Computed values

- EuF3 (Pnma): rev-vdW-DF2 spin moment of Eu 5.94 μB
- Er (P63/mmc): OFR2 lattice constant a 3.549 Å, lattice constant c 5.499 Å [observed: a = 3.546, c = 5.603 Å (hcp, 298 K)]
- γ-CuBr (F-43m): vdW-DF3-opt2 volume 23 Å³ per atom [observed: volume 23.03 Å³/atom (diffraction)]
- Ga3Sc5 (#193): revPBE volume 22 Å³ per atom
- iron oxychloride (#59): rev-vdW-DF2 lattice constant a 3.359 Å, lattice constant b 3.658 Å, lattice constant c 7.860 Å [observed: a = 3.79 Å (on the paper's own axes)]
- MnCuO2 (#12): SCAN elastic constant C33 396 GPa, elastic constant C44 28.4 GPa, elastic constant C66 42.8 GPa
- W5B21 (#176): optB86b-vdW lattice constant a 8.990 Å, lattice constant c 6.359 Å
- C54 titanium disilicide (#70): HSE volume 14 Å³ per atom [observed: volume 14.14 Å³/atom (diffraction)]
- Ir2S3 (Pbcn): GGA-PBE lattice constant a 8.532 Å, lattice constant b 6.060 Å, lattice constant c 6.191 Å
- rocksalt manganese(II) oxide (#225): MS2 spin moment of Mn 4.12 μB [observed: ordered moment 4.7 μB (rock-salt, for Mn)]
- olivine-type Mg2GeSe4: GGA-PBEsol lattice constant a 13.433 Å, lattice constant b 7.822 Å, lattice constant c 6.312 Å
- chromium tetraphosphide (#15): vdW-DF-cx volume 15 Å³ per atom